Computed values

| Crystal | Symmetry | System | Functional | Remark | Highest phonon wavenumber at q = 0 (without LO–TO splitting) [cm^-1] | observed |
|---|---|---|---|---|---|---|
| GeSi3 | C2/m | - | GFN1-xTB (tight binding) | without LO-TO splitting | 441 | Si0.75Ge0.25 (diamond-type random alloy, Fd-3m): highest zone-centre phonon = 502 cm⁻¹ (film, 300 K, Raman scattering) |
| Na2 Ni1 O4 Zn1 | P2/m | [100] axis strained uniaxially by +1.2% | HSE06 hybrid DFT | without LO-TO splitting | 596 | - |
| MoPd3 | Pmmn | - | r2SCAN meta-GGA | without LO-TO splitting | 230 | - |
| P2 Pb1 Te4 | R-3m | - | DFT-LDA | without LO-TO splitting | 269 | - |
| In1 Li1 Te2 | P-3m1 | uniaxially strained by +1.5% along [11-20], zero transverse strain | PET-OMat-S (machine-learned potential) | without LO-TO splitting | 213 | - |
| Ga1 Ge2 Zr1 | I4/mmm | - | PET-OMAD-S (machine-learned potential) | without LO-TO splitting | 228 | - |
| Ti2GaB6 | R-3m | - | HSE06 hybrid DFT | without LO-TO splitting | 967 | - |
| Si4 Ti3 Zr1 | Cm | - | DFT (PBEsol) | without LO-TO splitting | 470 | - |
| rhombohedral BaBiO3 | R-3 | - | HSE06 hybrid DFT | without LO-TO splitting | 576 | BaBiO3 (monoclinic distorted perovskite, C2/m): highest zone-centre phonon = 570 cm⁻¹ (Raman scattering) |
| L12 Ni3Al | - | (110) plane strained biaxially by +3.6% | DFT (PBEsol) | without LO-TO splitting | 343 | - |
| B1 Hg2 K1 S2 Se2 | Pmn2_1 | - | DFT (PBEsol) | without LO-TO splitting | 663 | - |
| Ba2 Nb1 S2 Se2 | I4/mmm | - | PET-OMat-S (machine-learned potential) | without LO-TO splitting | 342 | - |